Calculations on C₄H₁₆As₂N₂O₈ in #14 with r2SCAN+rVV10 yield an average volume per atom of 8 Å^3/atom. As measured, it has a volume of 8.99 Å³/atom (293 K, diffraction).
Calculations on PdLaF₆ in #2 with r²SCAN yield a second-order elastic constant C45 of -6.9 GPa, a second-order elastic constant C46 of -5.6 GPa and a second-order elastic constant C56 of -15.1 GPa.
With r²SCAN, we obtain for MnMgBi₂S₄Cl₂ in #12 a spacing between the uppermost valence band and the next one of like spin of 0.19 eV.
Calculations on Nb3PTe3 in P63/m with r²SCAN yield an average partial charge on niobium by Bader partitioning of 1.14 e, an average partial charge on phosphorus by Bader partitioning of -1.38 e and an average partial charge on tellurium by Bader partitioning of -0.68 e.